Within HSE06, Nb1 V5 (P2/m) is found to have an average volume per atom of 14 Å³ per atom.
Within N12, Pb1 S1 Se1 Sn1 (C2/m) (remark: doubtful: the cell's symmetry or starting geometry may have kept it from a lower structure) is found to have an average volume per atom of 26 Å³ per atom.
Within r2SCAN, Be1 Cd1 Hg2 Te4 (I-4) is found to have an average volume per atom of 32 Å³ per atom.
Within EAM (force field), hcp Ag (P6_3/mmc) is found to have an average volume per atom of 17 Å³ per atom. In the lab, it shows a volume of 17.81 Å³/atom (diffraction).
Sn4Ge4Se7S5 (P1) was studied in rev-vdW-DF2, where its average volume per atom equals 27 Å³ per atom.
Within PBEsol, B2 Ba2 Cd1 O6 (C2/m) is found to have an average volume per atom of 13 Å³ per atom.
Co3Al4 (R-3m) was studied in r2SCAN+rVV10, where its average volume per atom equals 13 Å³ per atom.
Within HSE03+SOC, YBiO2Se (Cmcm) is found to have an average volume per atom of 18 Å³ per atom.
Within r2SCAN, SrAl (C2/m) is found to have an average volume per atom of 37 Å³ per atom.
HfZr5RuS (P1) was studied in PBEsol, where its average volume per atom equals 20 Å³ per atom.
alpha-Sr3P2O8 was studied in PBEsol, where its average volume per atom equals 13 Å³ per atom. In the lab, Sr3P2O8 (R-3m) shows a volume of 12.69 Å³/atom (diffraction).
Cu4 Lu2 O4 S1 Sc2 Se3 (I4mm) was studied in PBEsol, where its average volume per atom equals 15 Å³ per atom.
Within PBEsol, Al5 Li1 S4 Se4 (P-42m) is found to have an average volume per atom of 22 Å³ per atom.
Within PBEsol, AgHg2BSe4 (I-4) is found to have an average volume per atom of 23 Å³ per atom.
Br1 Cl2 Li2 Rb1 (Immm) was studied in PET-OMAD-S+D3(BJ) (machine-learned potential), where its average volume per atom equals 22 Å³ per atom.
F8 Ge1 Sr2 (C2/m) was studied in HSE06, where its average volume per atom equals 15 Å³ per atom.